DFT results

r²SCAN+D4 gives CeNi2Al3 (space group P6/mmm) a volume of 16 Å³/atom. G0W0 from PBE gives Tl2TeI6 (space group P21/c) (geometry optimized at the r²SCAN+rVV10 level) a calculated electronic band gap of 2.3 eV. As measured, it has an optical gap of 1.47 eV (optical).